| compound | space group | case | functional | remark | result | observed |
|---|---|---|---|---|---|---|
| CuCdZn2O4 | Pm | - | MACE-MPA-0 (machine-learned potential) | - | softest optical mode frequency at q = 0 (negative if unstable) 62.00 cm-1 | - |
| rhombohedral ordered In0.2Ga0.8As | R3m, #160 | on the lattice of InGa4Sb5 | DFT-r2SCAN | - | theoretical Eg 0.0 eV | In0.2Ga0.8As (alloy, F-43m): band gap = 1.13 eV (film, 300 K, direct; epitaxial single crystal on (100) GaAs, n = 1e17-1e18 cm-3, electroreflectance) |
| L12 AuCu3 | - | +3% uniaxial strain along [001] | DFT-r2SCAN | - | softest optical mode frequency at q = 0 (negative if unstable) 101.7 cm-1 | - |
| orthorhombic perovskite barium titanate | - | +0.75% uniaxial strain along [001] | DFT-PBEsol | - | cell parameter a 3.950 angstrom; lattice constant b 5.689 angstrom; lattice constant c 5.749 angstrom; mass per unit volume 5.994 g/cc; average nearest-neighbor distance ⟨dNN⟩ 2.068 angstrom; shortest O–neighbor distance in the first coordination shell 1.861 angstrom | BaTiO3 (Amm2): a = 3.983, b = 5.675, c = 5.695 Å (diffraction, on the paper's own axes); unstrained BaTiO3 (tetragonal, P4mm): density = 6000 kg/m³ |
| monoclinic ordered Ta0.25Nb0.75As0.5P0.5 | Cm, #8 | -0.8% uniaxial strain along [100] | DFT-PBE | - | mean density of states in a window of roughly ±0.2 eV centred on EF 0.164 states/eV per atom; total energy per atom referenced to zero strain 0.713 meV atom⁻¹; uniaxial stress (+ tensile, − compressive) -1.607 GPa | - |
| trigonal Hf1 Pt1 S4 | P3m1, #156 | on the lattice of HfSnS4 | rev-vdW-DF2 | - | me* 0.64 m0 | - |
| SiO2 | P6222 | +1.2% biaxial strain in the (0001) plane | SevenNet-0 (machine-learned potential) | - | average volume per atom 14 Å3/atom | unstrained SiO2 (P6222): volume = 13.23 Å³/atom (diffraction) |
| molybdenum disulfide (MoS2) | - | sheet | DFT-HSE06 | - | conduction band minimum below the vacuum level 4.1 eV | - |
| monoclinic C2 Hf2 N3 Ti3 | Cm, #8 | -4.5% biaxial strain in the (010) plane | DFT-PBEsol | - | mean density of states in a window of roughly ±0.2 eV centred on EF 0.300 states/eV per atom; total energy per atom referenced to zero strain 85.45 meV atom⁻¹; average in-plane stress (tensile positive) -30.71 GPa | - |
| orthorhombic Mn1 O4 Pb1 | Cmmm, #65 | on the lattice of MnSnO4 | DFT-PBE | - | maximum local spin moment 2.707 μB | - |
| rhombohedral ordered CuS0.5Se0.25Te0.25 | R3m, #160 | - | PET-OMAD-S (machine-learned potential) | - | bulk modulus K 80 GPa | - |
| rhombohedral B4 P5 Sc1 | R3m, #160 | - | PET-OMat-S (machine-learned potential) | - | E_f -0.4 eV per atom | - |
| InGa4BN6 | P3m1 | - | DFT-PBEsol | - | mh* (harmonic average over directions) 0.571 m0 | - |
| Cl6 Fe1 Sc1 | - | sheet, -1% biaxial strain in its plane | DFT-PBEsol | - | average nearest-neighbor distance ⟨dNN⟩ 2.385 angstrom; thickness between the outermost atoms 2.790 angstrom; shortest Fe–neighbor distance in the first coordination shell 2.373 angstrom; longest Fe–neighbour distance in the first coordination sphere 2.373 angstrom | - |
| SrBaZr2O6 | Pmm2 | - | MACE-MPA-0+D3(BJ) (machine-learned potential) | - | average volume per atom 15 Å3/atom | - |
| orthorhombic ordered InOCl0.5Br0.5 | Pmm2, #25 | +0.75% shear strain between [100] and [001] | PBE+D3(BJ) | - | total energy per atom referenced to zero strain 0.047 meV atom⁻¹; shear stress 0.093 GPa | - |
| monoclinic ordered K3Ta0.5Nb0.5O8 | C2, #5 | - | DFT-PBE | - | average volume per atom 16 Å3/atom | - |
| PbSnCl4 | - | sheet | DFT-PBEsol | - | conduction band minimum below the vacuum level 4.4 eV | - |
| rhombohedral ordered NiSi0.25Ge0.75 | R3, #146 | - | DFT-PBE | - | cell parameter a 6.667 angstrom; lattice constant c 8.007 angstrom; mass per unit volume 7.770 g/cc; average nearest-neighbor distance ⟨dNN⟩ 2.410 angstrom | - |
| WSiC2 | P63mc | - | MACE-MPA-0 (machine-learned potential) | - | E_f 0.2 eV per atom | - |
| cubic nickel monoaluminide (NiAl) | P213, #198 | on the lattice of PtAl | DFT-PBE | - | mean density of states in a window of roughly ±0.2 eV centred on EF 0.378 states/eV per atom | - |
| WMoO6 | Pm | +2% biaxial strain in the (001) plane, other dimensions held | DFT (LDA) | doubtful | me* 0.94 m0 | - |
| Sc2Ni2N3Cl3 | P-6m2 | - | DFT (LDA) | - | net magnetization 0.2 μB/atom | - |
| tetragonal ordered SrZr0.5Ti0.5O3 | I4/m, #87 | +3% biaxial strain in the (110) plane, other dimensions held | DFT-PBEsol | doubtful | mh* (harmonic average over directions) 1.895 m0 | - |